Simulation summary

At the r²SCAN+rVV10 level, strontium peroxide (Pnma) shows an atomic volume of 14.8 Å3/atom. As measured, SrO2 (I4/mmm) has a volume of 13.76 Å³/atom (diffraction). According to r2SCAN, ScRhPdSn (F-43m) has an atomic volume of 16.9 Å3/atom.